compound	space group	system	method	volume [Å³ per atom]	lab value
TiBa₂OF₆	Cc	-3% uniaxial strain parallel to [010]	DFT (PBEsol)	15.1	unstrained TiBa2OF6 (Cc): volume = 15.49 Å³/atom (diffraction)
InBAs₂	P-4m2	-	revPBE	21.2	-
SiGe	Cc	-2% equibiaxial strain in (010)	CHGNet 0.3.0 (machine-learned potential)	21.8	-
Ag5CuSn2	Pmm2	-1% uniaxial strain along [010]	DFT (r2SCAN)	18.0	-